DFT results

Formula	Space group	System	observed	Method	E_vac − E_CBM [eV]
ordered GeS0.5Te0.5	R3m, #160	(11-20) surface, 10.0 Å film	-	LDA	4.28
zinc blende AlP	F-43m, #216	(110) surface, 5.8 Å film	-	PW91	5.06
ZrSnS4	P2/m, #10	two-dimensional (2D) nanosheet, 2 layers	-	PBE	6.40
Ge3SSeTe	P3m1, #156	(11-20) surface, 9.9 Å film	-	AM05	4.03
ordered ZnS0.5Se0.5	P63mc, #186	(10-10) surface, 13.4 Å film	-	PBEsol	3.99
Cd3SeTe2	I-4m2, #119	(100) surface, 9.0 Å film	-	HSE06@PBE	3.76
β-Ge3N4	-	(0001) surface, 4.7 Å film	-	PBE+D3	5.75
Al5GaSb6	Cm, #8	(010) surface, 19.8 Å film	-	PBE+D3(BJ)	3.86
ZrS2	P63mc	sheet, 1 layer	-	HSE06@PBE	4.84
Al2O3	R-3, #148	(11-20) surface, 7.3 Å film	Al2O3 (phase not stated): electron affinity = 1.35 eV	LDA	4.23
GeSe	-	sheet	-	LDA	3.58
AlGa2N3	Imm2, #44	(100) surface, 7.9 Å film	-	r²SCAN	3.60
zinc blende InP	F-43m, #216	(110) surface, 6.2 Å film	electron affinity = 4.4 eV ((110) face, derived from the photoelectric threshold)	r²SCAN	4.59
InAlN2	P3m1	(11-20) surface, 10.0 Å film	-	PBE+D3	4.30
zinc blende ZnS	-	(110) surface, 3.8 Å film	electron affinity = 3.8 eV ((110) face, photoemission ionisation energy minus band gap)	PBE	3.31
Na2CdCl4	Pbam, #55	(010) surface, 11.8 Å film	-	BLYP	3.58